Computed values

Li3Te2 (P-1) / r2SCAN / V/N 24.9 A^3/atom
rhombohedral AuBO2 (R-3c) / r2SCAN / V/N 14.4 A^3/atom
NbWS5 (Pm) / r2SCAN+rVV10 / V/N 19.1 A^3/atom
trigonal AlIn2 (P-3) / r2SCAN / V/N 23.0 A^3/atom
rutile HfO2 (P42/mnm), no spin / r2SCAN+rVV10 / V/N 12.5 A^3/atom [measured: HfO2 (P21/c): volume 11.53 Å³/atom (diffraction)]
triclinic RuAg2CO2F6 (P-1) / r2SCAN / V/N 16.4 A^3/atom
Mn4PbAs2 (P63/mmc) / SCAN / V/N 18.8 A^3/atom
tetragonal SnHg2Sc (P4/mmm) / r2SCAN+rVV10 / V/N 21.7 A^3/atom
orthorhombic Ti6ZnN4 (Cmcm) / r2SCAN / V/N 11.2 A^3/atom
tetragonal TaMg (P4/mmm) / r2SCAN / V/N 18.8 A^3/atom
tetragonal IrCu2Sr2O5 (I4/mmm) / r2SCAN / V/N 12.9 A^3/atom
ZnHfO3 (R-3) / r2SCAN / V/N 11.5 A^3/atom